{"compound": "Pb₂SSe(112̄0) slab", "space_group": "P3m1", "system": "5.0 Å film", "method": "HSE06@PBE", "ionization energy [eV]": 4.89}
{"compound": "CdGeO₃(112̄0) slab", "space_group": "R3̄c", "system": "10.6 Å film", "method": "HSE06@PBE", "remark": "doubtful: the cells may differ in a second way, such as a distortion that only some of them made, so their differences needn't come from the stated change", "ionization energy [eV]": 7.41}
{"compound": "scheelite CaWO₄(001) slab", "system": "5.8 Å film", "method": "PBE", "ionization energy [eV]": 7.55}
{"compound": "InSb", "system": "(10-10) film, about 12 Å thick, with P for the outermost Sb", "method": "PBEsol", "ionization energy [eV]": 4.94}
{"compound": "β-GaS", "space_group": "P6₃/mmc", "system": "isolated sheet, 2 layers", "method": "r2SCAN+D3(BJ)", "ionization energy [eV]": 6.22, "observed": "GaS (P63/mmc): ionisation energy 6.5 eV (ultraviolet photoemission in ultrahigh vacuum)"}
{"compound": "wurtzite MgO(101̄0) slab", "system": "8.6 Å film", "method": "LDA", "ionization energy [eV]": 5.54, "observed": "MgO (Fm-3m): ionisation energy 6.7 eV (MIES)"}
{"compound": "TiS₂(100) slab", "space_group": "Pca2₁", "system": "12.2 Å film", "method": "r2SCAN", "ionization energy [eV]": 4.85}
{"compound": "GaAlNP(112̄0) slab", "space_group": "P3m1", "system": "8.6 Å film", "method": "revPBE", "ionization energy [eV]": 4.81}